K4Nb2S11 [Pca2_1] by r2SCANh -> cell volume per atom 26.4 A^3/atom [measured: volume = 25.87 Å³/atom (293 K, diffraction)]